Calculated properties

mBEEF run on Y2SiSe (R-3m), (11-20) surface, 8.1 Å film (remark: doubtful: it includes the strain energy of another functional's geometry) finished: surface energy σ = 1.2 J m-2
GGA-PBEsol run on ordered Si0.5Ge0.125Sn0.375 (No. 25), Ga_{Si} (site 3 of 3), 1 of 16 replaced finished: electronic DOS in a window of about ±0.4 eV centered on the Fermi energy = 0.169 states/eV per atom
LDA run on SnZrBr6 (No. 12), 2D slab, 1L (remark: doubtful: it includes the strain energy of another functional's geometry) finished: formation energy from the elements = -1.4 eV/atom
r2SCAN+rVV10 run on Fe3Ga (No. 223), Co_{Fe}, 1 of 24 replaced finished: ΔE_sub = -0.2 eV
r²SCAN run on NiBiO4 (No. 109), (110) surface plane, d_slab = 7.1 Å finished: surface energy σ = 0.9 J m-2
AM05 run on Ba2HgO2Br2 (C2/m), Te substituting for Br, 1 in 8 finished: cell spin magnetic moment = 0.998 μ_B, max. atomic spin moment ms = 0.350 μ_B
r²SCAN run on V2MoGe6 (C222) (remark: doubtful: it includes the strain energy of another functional's geometry) finished: formation energy from the elements = -0.1 eV/atom
r²SCAN run on Ca2AgAu3Si2S8 (P2) (remark: doubtful: the cell and its end members may not have kept one structure) finished: enthalpy of mixing ΔH_mix from the I222 end members CaAu2SiS4 and CaAg2SiS4 = 8.214 meV atom⁻¹
GGA-PBEsol run on WTi3C4 (I4/mmm), (100) surface, 6.4 Å film finished: electronic DOS in a window of about ±0.2 eV centered on the Fermi energy = 0.223 states/eV per atom
HSE run on ordered Ag2Mo0.5W0.5O4 (No. 216) finished: mean atomic volume = 15 Å^3/atom
GGA-PBEsol run on PdNi4 (No. 87), (110) surface plane, d_slab = 4.0 Å finished: vacuum work function = 4.6 eV
HSE run on Mo2SSeTe2 (P1), Sb substituting for Se, 1 in 6 finished: theoretical widest band gap in the vicinity of the Fermi level = 0.857 eV, theoretical electronic gap between occupied and empty levels = 0.000 eV
PET-OMat-S (machine-learned potential) run on Al7P2AsSb4 (No. 160), Si_{Sb} (site 1 of 4), 1 of 16 replaced finished: ΔE_sub = 0.7 eV
v2-sregTM run on Ti6PtTe2 (No. 189), (10-10) surface plane, d_slab = 18.7 Å finished: vacuum work function = 3.8 eV
GGA-PBEsol run on SrCa2Ga2 (P4/mbm), (101) surface, 7.7 Å film finished: mean nearest-neighbour distance = 2.871 angstrom, film thickness measured between the outermost atomic centers = 6.825 angstrom, shortest interatomic distance = 2.479 angstrom
SOGGA run on LaAuO (No. 129) finished: theoretical widest band gap in the vicinity of the Fermi level = 0.206 eV, theoretical electronic gap between occupied and empty levels = 0.206 eV
HISS run on RbAuI4O12 (No. 5), Mo_{I} (site 1 of 2), 1 of 8 replaced (remark: doubtful) finished: theoretical widest band gap in the vicinity of the Fermi level = 2.081 eV; vs lab value: undoped RbAuI4O12 (C2): band gap 2.5 eV
BEEF-vdW run on GdPt2Si2 (No. 129), (100) surface plane, d_slab = 8.3 Å (remark: doubtful: it includes the strain energy of another functional's geometry) finished: surface energy σ = 1.3 J m-2
r²SCAN run on Sn3Ge3S2Te4 (No. 8), Sb_{Te} (next to 5 Ge and 1 Sn), with 6.25% antimony finished: theoretical widest band gap in the vicinity of the Fermi level = 0.234 eV, theoretical electronic gap between occupied and empty levels = 0.000 eV
HISS run on Ba3MgGe2 (No. 72), (010) surface plane, d_slab = 7.7 Å finished: theoretical energy gap = 0.3 eV
PET-OMat-S (machine-learned potential) run on SrCa2Zn5Ga4 (No. 5) finished: B0 = 47 GPa
rVV10 run on V2CAs2 (R-3m), sheet, 2 layers finished: electronic DOS in a window of about ±0.2 eV centered on the Fermi energy = 0.738 states/eV per atom
r2SCAN+SOC run on φ-AgIn2 (No. 140), Y_{Ag}, with 12.5% yttrium finished: electronic DOS in a window of about ±0.4 eV centered on the Fermi energy = 0.391 states/eV per atom
r²SCAN run on Cs2NaMnH6 (P-3m1), (11-20) surface, 12.4 Å film finished: ionization potential = 1.7 eV